Calculated properties

| compound | space group | case | theory | result | observed |
|---|---|---|---|---|---|
| cubic perovskite LaCuO3 | - | initial structure: P4/mmm | r²SCAN | volume 11.3 Å³ per atom | LaCuO3 (P4/mmm): volume 11.59 Å³/atom (diffraction) |
| HgCdS2 | P63mc | +1.5% shear strain between [0001] and [11-20] | B3PW91 | calculated band gap 1.34 eV | - |